DFT results

Crystal	Space group	System	experiment	Method	Remark	Result
monoclinic Li3H3I2ClBr3	Cm, No. 8	-	-	DFT-r2SCAN	-	cell length a 7.278 Å; b 12.76 Å; cell length c 7.560 Å; mass per unit volume 2.954 g/cc; mean nearest-neighbor separation 2.000 Å; interaxial angle β in the conventional cell 117.7 degrees
monoclinic Cu2Au2Ag	C2/c, No. 15	-0.75% isotropic strain within the (001) plane	-	v2-sregTM	-	N(E) within ~0.2 eV of EF 0.267 states/eV per atom
monoclinic Ca2Li2HfSe5	C2/m, No. 12	-	-	rev-vdW-DF2	-	electron effective mass m* 0.40 m0
Cu2Sb-type MnAlGe	P4/nmm, No. 129	under 10 GPa pressure	-	DFT-r2SCAN	-	volume change -7.151 %
monoclinic Cs3RbAu2As2	Pm, No. 6	-	-	PBEsol+D3(BJ)	-	ΔEf -0.52 eV atom⁻¹
tetragonal Mg5Ni	P4/mmm, No. 123	-	-	DFT (LDA)	-	N(E) within ~0.2 eV of EF 0.423 states/eV per atom
cubic Cu2O	Pn-3m, No. 224	-1.5% isotropic strain within the (111) plane	unstrained Cu2O (Pn-3m): volume 12.97 Å³/atom (diffraction)	rigid-ion Morse (force field)	-	average volume per atom 12.9 Å^3/atom
cubic Y2CuAu	Fm-3m, No. 225	-	-	PBEsol+U	-	frequency of the lowest Γ-point optical mode (negative values denote imaginary frequencies) 60.90 cm⁻¹
monoclinic Si2Se2SO	C2, No. 5	-	-	DFT-r2SCAN	-	static dielectric constant 6.9
tetragonal BaSrBiF	P4/nmm, No. 129	-	-	SCAN+rVV10	-	average volume per atom 32.1 Å^3/atom
ZrPbTeSe6	Cm	-	-	WC	doubtful: it includes the strain energy of another functional's geometry	mixing enthalpy with respect to C2/m Pb2TeSe6 and C2/m Zr2TeSe6 65.17 meV/atom
rhombohedral B2NP	R3m, No. 160	-	-	DFT (LDA)	-	calculated lowest direct bandgap 1.632 eV
tetragonal LaMg2Si2	I4/mmm, No. 139	-	-	HISS+SOC	-	N(E) within ~0.2 eV of EF 0.354 states/eV per atom
monoclinic In5P2As2Sb	Cm, No. 8	+1.6% uniaxial strain parallel to [100]	-	DFT-r2SCAN	-	cell length a 14.57 Å; b 4.318 Å; cell length c 10.60 Å; mass per unit volume 5.234 g/cc; mean nearest-neighbor separation 2.613 Å; distance from phosphorus to the closest atom in its first coordination shell 2.575 Å
rhombohedral ScSbCo2O6	R3, No. 146	-	-	optB86b-vdW	not the ground state	net magnetic moment μ 0.60 Bohr magnetons per atom
Fr2BaSrF6	Fm-3m	-1% biaxial strain in the (111) plane	-	HISS	-	average volume per atom 23.8 Å^3/atom
MoCu2Al	P4/mmm	-	-	DFT-PBEsol	-	second-order elastic constant C13 145.6 GPa; second-order elastic constant C33 244.5 GPa; second-order elastic constant C44 108.7 GPa; free-carrier plasma energy averaged over all directions 4.055 eV; basal-plane Drude plasma energy ħω_p 4.092 eV; c-axis Drude plasma frequency 3.980 eV
orthorhombic Zr2AuZn	Pmmm, No. 47	-	-	DFT-HSE06	-	calculated band gap 0.00 eV
tetragonal CaIr2SiGe	I4mm, No. 107	-	-	DFT-HSE06	-	bulk elastic modulus 142 GPa
monoclinic KBiO2	C2/c, No. 15	+1% isotropic strain within the (010) plane	-	WC	-	calculated lowest direct bandgap 1.730 eV
hexagonal InTe	P-6m2, No. 187	-	InTe (I4/mcm): thermal conductivity 0.5 W/(m K) (300 K, lattice part, approximate), thermal conductivity 1 W/(m K) (300 K), thermal conductivity 1.2 W/(m K) (single crystal, along c, 300 K, less the electrons' part, PPMS thermal transport option)	r²SCAN+D3(BJ)	-	frequency of the lowest Γ-point optical mode (negative values denote imaginary frequencies) 16.04 cm⁻¹; Tr(κL)/3 at 300 K 5.223 W m-1 K-1; κL (⊥ c, 300 K) 7.329 W m-1 K-1; c-axis component of the lattice thermal conductivity tensor at 300 K 1.012 W m-1 K-1; lattice thermal conductivity (κxx + κyy + κzz)/3 at 300 K with one isotope per element 5.306 W m-1 K-1
tetragonal W2IrCu	I4/mmm, No. 139	-	-	DFT-HSE06	-	frequency of the lowest Γ-point optical mode (negative values denote imaginary frequencies) 80.84 cm⁻¹
monoclinic Pb2CdS2Se	Cm, No. 8	+2% isotropic strain within the (001) plane	-	DFT-PBEsol	-	average volume per atom 26.1 Å^3/atom
rhombohedral SnGeBi2Te5	R3m, No. 160	+1.6% uniaxial strain parallel to [1-100]	-	r²SCAN+rVV10	-	energy relative to the unstrained structure 1.337 meV/atom; longitudinal stress in uniaxial tension (+) or compression (−) 0.813 GPa
CsF2	I4/mmm	+5.4% shear strain between [110] and [001]	-	HISS	doubtful: the cell may not be fully relaxed; without LO-TO splitting	ω_max(Γ) 299 cm⁻¹
tetragonal Sc3ZrCu2	P4/mmm, No. 123	(001) in-plane biaxial strain of +2.4%, no out-of-plane cell relaxation	-	DFT-HSE06	-	N(E) within ~0.2 eV of EF 0.787 states/eV per atom; energy relative to the unstrained structure 13.10 meV/atom; average in-plane stress (tensile positive) 4.189 GPa
LaLu3S4F4	Imm2	-	-	SevenNet-0 (machine-learned potential)	-	ΔEf -2.90 eV atom⁻¹
tetragonal Hf4IrAu	P4/mmm, No. 123	+2% uniaxial strain parallel to [001]	-	DFT-HSE06	-	frequency of the lowest Γ-point optical mode (negative values denote imaginary frequencies) 63.06 cm⁻¹
cubic CaAu5	F-43m, No. 216	keeping the SrAu5 lattice	-	DFT-PBEsol	-	electrical resistivity at 300 K 33.5 μΩ-cm
tetragonal BaMgPd2Zn	I-4m2, No. 119	-	-	PET-MAD-S 1.6 (machine-learned potential)	-	frequency of the lowest Γ-point optical mode (negative values denote imaginary frequencies) 85.55 cm⁻¹
monoclinic SrBi2O4	C2/m, No. 12	+2% uniaxial deformation along [001], cell otherwise fixed	-	r²SCAN+rVV10	-	energy relative to the unstrained structure 0.783 meV/atom; longitudinal stress in uniaxial tension (+) or compression (−) 0.679 GPa
RbLi2YCl6	R-3	at 2 GPa	-	DFT-PBEsol	-	calculated lowest direct bandgap 5.327 eV